First-principles data

* magnesium manganese oxide (MgMn₄O₆) (P-1), substitutional chromium impurity at the manganese site (site 1 of 2), 1 in every 12 substituted: DFT-PBEsol lattice constant a 4.975 Å, lattice constant b 5.236 Å, lattice constant c 5.563 Å, mean distance from the doped site to its 4 nearest neighbours 1.966 Å, change in volume per atom -1.765 %
* 2H-molybdenum ditelluride (P6₃/mmc): rev-vdW-DF2 lattice constant a 3.538 Å, lattice constant c 14.12 Å, density 7.617 g/cm³, mean distance to the nearest neighbour 2.729 Å, mean spacing of the layers 7.062 Å; vs lab value: a = 3.519, c = 13.964 Å (2H, slightly Te-deficient, MoTe2-x with x 0.01-0.1), density 7.7 g/cm³ (hexagonal, 298 K)
* YGe₂TaO₈ (I-4): DFT-PBEsol lattice constant a 4.867 Å, lattice constant c 10.65 Å, density 7.147 g/cm³, mean distance to the nearest neighbour 1.842 Å
* tantalum tungsten nitride (TaW₂N₃) (P-62m): DFT-PBEsol lattice constant a 4.979 Å, lattice constant c 2.864 Å, density 15.95 g/cm³, mean distance to the nearest neighbour 2.191 Å, shortest distance between two atoms 2.190 Å
* Hf3CN2 (P-3m1), P substituting for C, 1 in 4: DFT (LDA) lattice constant a 3.230 Å, lattice constant c 7.861 Å, mean distance from the doped site to its 6 nearest neighbours 2.403 Å, change in volume per atom 3.489 %
* Ta₂Mo₂SSe₇ (P3m1), substitutional arsenic impurity at the selenium site (site 4 of 7), with 14.3% arsenic: r2SCAN+D3(BJ) lattice constant a 3.374 Å, lattice constant c 25.40 Å, mean distance from the doped site to its 3 nearest neighbours 2.505 Å, change in volume per atom -0.517 %
* Ga₅PAs₄ (R3m): DFT-PBEsol lattice constant a 3.973 Å, lattice constant c 48.59 Å
* Al₂AsSb (Cm), substitutional germanium impurity at the aluminum site (site 5 of 6), with 8.33% germanium: DFT-PBE lattice constant a 22.13 Å, lattice constant b 4.229 Å, lattice constant c 7.328 Å, mean distance from the doped site to its 4 nearest neighbours 2.684 Å, change in volume per atom 0.813 %
* rhombohedral sodium niobate (R3c), substitutional cadmium impurity at the sodium site, 1 in every 8 substituted: DFT (LDA) lattice constant a 5.432 Å, lattice constant c 13.51 Å, mean distance from the doped site to its 6 nearest neighbours 2.413 Å, change in volume per atom -0.256 %
* In₂Te₂S (Cm), substitutional tin impurity at the indium site (next to 1 S and 3 Te), 1 in every 12 substituted: DFT-PBE lattice constant a 14.28 Å, lattice constant b 4.268 Å, lattice constant c 6.234 Å, mean distance from the doped site to its 4 nearest neighbours 2.849 Å, change in volume per atom 0.191 %
* Al₅PAs₃Sb (R3m): DFT (r2SCAN) lattice constant a 4.054 Å, lattice constant c 49.77 Å, density 3.603 g/cm³, mean distance to the nearest neighbour 2.452 Å, shortest distance between two atoms 2.377 Å
* Hf₃SSe₅ (P3m1): r2SCAN+D3(BJ) lattice constant a 3.731 Å, lattice constant c 18.46 Å
* YFe₃ intermetallic (R-3m), substitutional cobalt impurity at the iron site (site 1 of 3), with 11.1% cobalt: DFT-PBEsol lattice constant a 4.991 Å, lattice constant c 23.88 Å, mean distance from the doped site to its 7 nearest neighbours 2.477 Å, change in volume per atom 0.351 %
* CuCrSe2 (R3m): DFT (r2SCAN) lattice constant a 3.724 Å, lattice constant c 19.07 Å; vs lab value: a = 3.677, c = 19.38 Å (X-ray powder diffraction)
* GeSi15 (Cm), In substituting for Si (site 3 of 15), 1 in 45: DFT (r2SCAN) lattice constant a 17.77 Å, lattice constant b 3.853 Å, lattice constant c 12.79 Å, mean distance from the doped site to its 4 nearest neighbours 2.573 Å, change in volume per atom 1.247 %
* A15 Nb₃Sb: DFT (r2SCAN) lattice constant a 5.281 Å; vs lab value: a = 5.262 Å (A15)